formula; space group; system; theory; remark; result; expt.
BiSeBr; P3m1, no. 156; -; HSE06+D3; -; "calculated lowest direct band-gap energy E_dir 1.994 eV; reciprocal of the direction-averaged inverse hole effective mass 0.993 m_0"; BiSeBr (Pnma): smallest direct gap = 1.54 eV (film, room-temperature photoluminescence peak)
hafnium zirconium tantalum silicide Hf2ZrTaSi2; Fmm2, no. 42; -; OFR2; doubtful: it includes the strain energy of another functional's geometry; enthalpy of formation -0.7 eV per atom; -
GaAl2P2Sb; Imm2, no. 44; -; DFT-HSE06; -; "calculated width of the largest electronic gap close to EF 1.458 eV; calculated E_gap (HOMO-LUMO) 1.458 eV"; -
ZrMoSi4C6; Pmm2, no. 25; neutral C-on-Si antisite defect (site 3 of 4), 48-atom cell, from the pure elements; DFT-HSE06; doubtful: it includes the strain energy of another functional's geometry; formation energy E_f 4.7 eV; -